| Formula | Space group | System | Method | Result | lab value |
|---|---|---|---|---|---|
| triclinic MoSnGdI7O24 | P1 | - | r2SCAN+rVV10 | average volume per atom 15 A^3/atom | - |
| trigonal PdMgTeO6 | P321 | - | DD-RSH-CAM with spin-orbit coupling | computed smallest vertical gap relative to the band gap Eg, both from DD-RSH-CAM 0.00 eV | - |
| HfZrNi2 | Amm2 | - | DFT-r2SCAN | average volume per atom 16 A^3/atom | - |
| cubic AlPt7 | Fm-3m | - | DFT-r2SCAN | incompressibility 258 GPa | - |
| monoclinic Bi2AgTe4 | C2/m | - | r2SCAN+rVV10 | incompressibility 36 GPa | - |
| HgFe2O4 | Fd-3m | - | r2SCAN+rVV10 | average volume per atom 12 A^3/atom | - |
| LuIr4B4 | I41/acd | - | DFT-r2SCAN | average volume per atom 12 A^3/atom | - |
| triclinic InFe15GdSi15O48 | P1 | - | r2SCAN+U | shear elastic modulus 44 GPa; modulus of elasticity 114 GPa | - |
| tetragonal palladium(II) sulfide | - | start: HSE06 | G₀W₀@HSE06 | smallest direct quasiparticle gap from G0W0 on top of HSE06 1.19 eV; difference between the lowest direct and fundamental band gaps (E_dir − Eg) from G₀W₀ on top of HSE06 0.15 eV | band gap 1.6 eV (approximate, n-type) |
| monoclinic Zn3La2Cl12 | C2/c | - | r2SCAN+rVV10 | incompressibility 34 GPa | - |
| tetragonal Au2Rh2Sc3 | I4/mmm | (110) face | DFT-r2SCAN | surface formation energy 1.4 J/m2 | - |
| CaCdSe2 | R-3m | - | r2SCAN+rVV10 | average volume per atom 24 A^3/atom | - |
| alluaudite-type NaCdIn2P3O12 | - | - | r2SCAN+rVV10 | average volume per atom 13 A^3/atom | volume 12.70 Å³/atom (diffraction) |
| trigonal Sn6Au5CuLi11Na | P3m1 | - | r2SCAN+rVV10 | ρ 7.62 g/cm^3; cohesion energy 3.09 eV/atom; density of states at the Fermi level 0.269 per eV per atom | - |
| triclinic scandium sesquisulfide | P-1 | - | DFT-PBEsol | average volume per atom 21 A^3/atom | - |
| KNaLa2TiVO8 | P4mm | - | DFT-HSE06 | computed direct gap Eg^dir 3.22 eV | - |